{"compound": "Mg2SnGeAs4", "space_group": "I-4", "method": "DFT-PBEsol", "mean atomic volume [A^3/atom]": 26.0}
{"compound": "Cu3GeS4", "space_group": "I-42m", "system": "in the unit cell of Ag3GeS4", "method": "SOGGA", "density of electronic states g(E) within roughly 0.2 eV on either side of the Fermi level [states/eV per atom]": 0.733}
{"compound": "Bi3O4I", "space_group": "P4/mmm", "method": "OFR2", "calculated band gap [eV]": 1.26}
{"compound": "AlAs", "method": "DFT-PBEsol", "mean atomic volume [A^3/atom]": 22.9, "observed": "volume = 22.67 Å³/atom (diffraction)"}